Computed values

Formula; Space group; expt.; Functional; Mean atomic volume [Å³ per atom]
Bi1 Cd1 O6 Sb1; P42nm; -; r²SCAN+rVV10; 13
brownmillerite-type dicalcium ferrite; -; volume = 12.40 Å³/atom (diffraction); r²SCAN; 12
Mn2Pd5I; P-4m2; -; r²SCAN; 18
Ir1 Mo8 O32 Sc7; C2/m; -; r²SCAN; 11
La1 Sr2 Te3; I4/mmm; -; r²SCAN; 36
Al13 Pd7; Pm; -; r²SCAN; 16
As1 Bi1 O3; P2/c; -; r²SCANh; 18
Al15 As31 Ga16 Ge2; R3m; -; r²SCANh; 23
K2Sc12Ge3S12; C2/m; -; r²SCAN; 21
F4 S3 Zn5; P-4m2; -; r²SCAN+rVV10; 16
Ni1 O8 Th5; P-3m1; -; r²SCAN; 16
NiAlCrO4; Imma; -; r²SCAN+U; 10
Ge2 Si13 Ti33; I422; -; r²SCAN; 16
Sr5Ta4O15; P-3m1; -; r²SCAN; 13
Zn15Sn2Ge15As32; P-4; -; HSE; 24
Hf1 O4 Sn2; P42/mbc; -; r²SCAN+rVV10; 17
K2 S5 Sn2; C2/c; -; r²SCAN; 27
MgIrGa; Pnma; -; GGA-PBEsol; 16
Cu16 Nb12 O48 Ta3 W1; C2; -; r²SCAN; 14
Ac2 Ge1 Mg1 O6; R-3; -; SCAN; 12
MgSnO2(OH)2; C2/m; -; r²SCAN; 10
Bi1 La1 O2 S1; I4mm; -; r²SCAN+rVV10; 18
S6 Se2 Ti3 Zn2; P4332; -; r²SCAN+rVV10; 20
low quartz (silica); -; volume = 12.58 Å³/atom (diffraction); r²SCAN; 13
GaSeI; Pca21; -; r²SCAN+rVV10; 32
C4 Li1; R-3m; -; r²SCAN+rVV10; 7
Ge1 Si1 W6; Pmma; -; r²SCAN; 15
Be3 S1 Se3 Zn1; Pmn21; -; r²SCAN; 18
CrVTeO6; P42nm; -; r²SCAN+U; 11
Cr2 O6 Pd1; P42/mnm; -; r²SCAN; 10
Cl6 Mg1 Zn2; Pmmn; -; r²SCAN+rVV10; 24
Al1 Cu1 Pd1 S4 Sr1; I-4; -; HSE; 20